Computed values

With r2SCAN, we obtain for the (100) facet of Zn2MnPd2O8 (C2/m, monoclinic) (terminated by Zn over 4 O, from the bulk band edges) an IP of 6.72 eV.
Calculations on the (100) surface of Ba5Sb4 (Cmce) (ending in Sb over 2 Ba, from the bulk band edges) with r2SCAN+rVV10 yield a CBM depth below vacuum of 3.86 eV.
When VO2 (P21/c) is measured, the work function is 4.81 eV. Calculations on the (001) facet of paramontroseite VO2 (terminated by O over O and V) with r2SCAN yield an electron work function of 5.73 eV.
With r2SCAN with HSE06 band edges, we obtain for a v_P center in BaGe2P2 (P42mc, tetragonal) (in the growth that favours it most) an E_form at the VBM (q = +3) of 1.44 eV, an E_form at the VBM (q = +1) of 0.79 eV and an E_form at the VBM (q = 0) of 1.34 eV.
Calculations on the (110) surface of Ho2Sn2O7 (Fd-3m) (ending in half a plane of O over half a plane of HoSn, half a plane of O and HoSnO3, from the bulk band edges) with HSE06 (remark: 4f levels left out) yield a CBM depth below vacuum of 2.62 eV.
Measurements on Sr2MoO4 (I4/mmm) find a band gap of 0 eV (a metal, no gap). Calculations on layered perovskite Sr2MoO4 with r2SCAN yield a calculated energy band gap of 0.00 eV.
Calculations on a random alloy of PtxMo1−xS2 (x = 0.857) (P-3m1, trigonal) with r2SCAN+rVV10 yield an average sphere-integrated spin moment magnitude per Mo atom of 0.80 Bohr magnetons.
Calculations on Cl on O's site in Ta6O13(TeO3)2 (P63/m) (site 12i at 0.06 0.63 0.56, in the growth that favours it most) with r2SCAN+rVV10 with HSE06 band edges yield a formation energy (EF = Eg/2) of 0.81 eV.
Calculations on a v_P^0 center in C2H5KN3O4PS (P-1, triclinic) (P-rich) with r2SCAN+rVV10 yield a formation enthalpy of 5.04 eV.
With r2SCAN, we obtain for the (110) facet of Ho2NiSn6 (Cmmm, orthorhombic) (terminated by Sn over Ho) a direction-averaged surface stress (tensile positive) of 1.4 N/m.
With r2SCAN with HSE06 band edges, we obtain for a v_O center in orthorhombic CaTiO3 (site 4c at 0.48 0.25 0.58) (remark: further charges may be stable; By its imaginary polar vibration the perfect crystal would distort at 0 K, and these numbers are for the undistorted form) a trap level Et − Ev (+2/+1) of 3.92 eV, a trap depth Ec − Et (+2/+1) of 0.00 eV, a trap level Et − Ev (+1/0) of 3.92 eV and a trap depth Ec − Et (+1/0) of 0.00 eV.
With r2SCAN, we obtain for the (110) facet of MgRu2Ga2 (P4/mbm, tetragonal) (terminated by half a layer of Mg over Ru) a Δz of surface Mg (positive away from the slab center) of -0.12 Å.
Calculations on v_O–v_Si in hafnon (HfSiO4) with HSE06 (remark: v_O–v_Si(+2) can rearrange into a lower defect; the host may rearrange around v_O–v_Si(+2); v_O–v_Si can rearrange into a lower defect) yield a net spin moment at charge +2 of 2 Bohr magnetons.
With r2SCAN+rVV10 with HSE06 band edges, we obtain for Ca vacancy in SrCaTeSe (R3m) a trap level Et − Ev (-1/-2) of 0.81 eV and a trap depth Ec − Et (-1/-2) of 1.61 eV.
With r2SCAN, we obtain for the (01-11) surface of Ca10(PO4)6Se (P-3) (ending in half a plane of O over half a plane of Ca, half a plane of O and O) a surface formation energy of 0.85 J/m2.
With r2SCAN+rVV10, we obtain for the (210) facet of Sr3LaP3 (P213, cubic) (terminated by 2 Sr over P) a surface formation energy of 1.10 J/m2.